DFT results

Compound & Space group & measured & Functional & Result \\
\hline
Co2GaMo & P4/mmm, #123 & - & r2SCAN meta-GGA & maximum spin moment within an atomic sphere 1.31 μB \\
BaFeZnGa2 & P4/mmm & - & r2SCAN meta-GGA & maximum spin moment within an atomic sphere 2.06 μB \\
NaSrFeH6 & F-43m & - & r2SCAN meta-GGA & maximum spin moment within an atomic sphere 0.83 μB \\
Al3Cu2Fe & P4/mmm, #123 & - & r2SCAN meta-GGA & maximum spin moment within an atomic sphere 0.89 μB \\
Te6V2W & C2/m, #12 & - & r²SCAN+rVV10 & maximum spin moment within an atomic sphere 1.44 μB \\
BiCr2Pd9 & P4/mmm, #123 & - & r2SCAN meta-GGA & maximum spin moment within an atomic sphere 3.43 μB \\
B2Co5Ta2Zn & P4/mbm, #127 & - & r2SCAN meta-GGA & maximum spin moment within an atomic sphere 0.92 μB; energy change from the most favourable altermagnetic order to the most favourable competing order -26 meV per magnetic atom \\
Br6CrMg2 & C2/m, #12 & - & r²SCAN+U+rVV10 & maximum spin moment within an atomic sphere 3.58 μB \\
Cl6InScV & P-31c, #163 & - & r²SCAN+U+rVV10 & maximum spin moment within an atomic sphere 2.48 μB \\
CoNb3S6 & P6_322, #182 & ordered moment = 1.64 μB (for Co, 10 K, powder neutron diffraction) & r2SCAN meta-GGA & maximum spin moment within an atomic sphere 2.09 μB; energy change from the most favourable altermagnetic order to the most favourable competing order -25 meV per magnetic atom \\
Li3Mn2S6Ti & C2/m, #12 & - & r2SCAN meta-GGA & maximum spin moment within an atomic sphere 3.91 μB \\
Mn3RhS6 & R-3, #148 & - & r2SCAN meta-GGA & maximum spin moment within an atomic sphere 3.80 μB \\
CH3CoNa3O7P2 & P2_1/m, #11 & - & r²SCAN+rVV10 & maximum spin moment within an atomic sphere 2.53 μB; mean spin-splitting energy over the uppermost 1 eV of the occupied bands 0.002 eV; average spin splitting within 1 eV above the conduction band minimum 0.00 eV; energy change from the most favourable altermagnetic order to the most favourable competing order 0.0 meV per magnetic atom \\
Ca2FeRh2 & Immm & - & r2SCAN meta-GGA & maximum spin moment within an atomic sphere 3.10 μB \\
Cl4I2K2Re & I4/mmm, #139 & - & r²SCAN+rVV10 & maximum spin moment within an atomic sphere 1.81 μB \\
C20H30Cl2MnN8O4 & P-1, #2 & - & r²SCAN+rVV10 & maximum spin moment within an atomic sphere 4.18 μB \\